Simulation summary

| Compound | Symmetry | System | Functional | Static ε_r | observed |
|---|---|---|---|---|---|
| Mg₄ZnS₂Te₂Se | No. 8 | - | PBEsol | 8.2 | - |
| Ag₂InBS₄ | No. 82 | +3% biaxial strain parallel to (001) | r2SCAN | 10.6 | - |
| chalcopyrite AgAlTe₂ | - | uniaxial [110] strain of -1.6% | r2SCAN | 9.5 | - |
| Al₂PSbO₈ | No. 65 | - | r²SCAN+D3(BJ) | 11.4 | - |
| CuScS₂ | No. 122 | strained +3.38% in shear between [001] and [110] | r2SCAN | 10.4 | - |
| K₂LaYO₄ | No. 10 | - | PBEsol | 17.1 | - |
| Cd₄MgTe₅ | No. 119 | - | r2SCAN | 9.9 | - |
| Mg₄Cd₂TeSe₅ | No. 1 | uniaxial strain ∥ [001]: +2%, transverse dimensions constant | PBEsol | 8.7 | - |
| Sr2AlNbO6 | Fm-3m | +1% biaxial strain in the (110) plane | r2SCAN | 28.0 | unstrained Sr2AlNbO6 (Fm-3m): static permittivity 18.7 (polycrystal, 90 K, capacitance bridge) |
| Mg₂AgInSe₄ | No. 121 | +0.75% biaxial strain parallel to (100) | r2SCAN | 8.2 | - |
| Li₂ZnBr₃Cl | No. 8 | - | PBEsol | 5.2 | - |
| KMg₄P₃ | No. 166 | - | r²SCAN+D3(BJ) | 11.2 | - |
| MgS | No. 156 | - | r2SCAN | 6.3 | MgS (rock salt, Fm-3m): static permittivity 11 |
| InB₄PAs₄ | No. 82 | - | PBEsol | 12.9 | - |
| AlSiCN | No. 156 | +2.4% biaxial strain parallel to (0001) | r2SCAN | 9.8 | - |
| Bi₂O₂S | No. 58 | at 8 GPa | r2SCAN | 96.5 | - |